GaAl3Sb2As2 (space group Cmm2, no. 35) by PET-OMAD-S (machine-learned potential) -> volume per atom 25.8 A^3/atom
BiGaBa6O2 (space group P4/mmm, no. 123) by SevenNet-l3i5 (machine-learned potential) -> volume per atom 34.0 A^3/atom
ordered In0.75Ga0.25Se (space group I-42m, no. 121) by r²SCAN -> volume per atom 27.2 A^3/atom
GaInTe5 (space group I-4, no. 82) by LDA -> volume per atom 31.0 A^3/atom
TaHf2C3 (space group I4/mmm, no. 139) by GGA-PBE -> volume per atom 12.1 A^3/atom
delta′-dititanium nitride by GGA-PBEsol -> volume per atom 12.3 A^3/atom; vs experiment: volume 12.58 Å³/atom (diffraction)
Al2NP (space group P3m1) by r²SCAN -> volume per atom 15.0 A^3/atom
Ni2CoSi6 (space group Fmmm, no. 69) by GGA-PBEsol -> volume per atom 12.7 A^3/atom
ordered Cd0.75Hg0.25Te (space group Cm, no. 8) by Stillinger-Weber (force field) -> volume per atom 33.9 A^3/atom
molybdenum trioxide (space group P6/mmm, no. 191) by r2SCAN+rVV10 -> volume per atom 14.8 A^3/atom; vs experiment: MoO3 (Pnma): volume 12.68 Å³/atom (293 K, diffraction)
Al6PN2As3 (space group P31m, no. 157) by r²SCAN -> volume per atom 17.5 A^3/atom
ZnGaAlO4 (space group Imma, no. 74) by MACE-MPA-0 (machine-learned potential) -> volume per atom 10.3 A^3/atom
TiSi3O8 (space group P-4) by LDA -> volume per atom 15.5 A^3/atom
cadmium metasilicate (space group Cm, no. 8) by GGA-PBE -> volume per atom 11.7 A^3/atom; vs experiment: CdSiO3 (P21/c): volume 12.62 Å³/atom (293 K, diffraction)
MgZnS2 (space group P-4m2) by WC -> volume per atom 20.8 A^3/atom
InC (space group P63/mmc, no. 194) by WC -> volume per atom 16.0 A^3/atom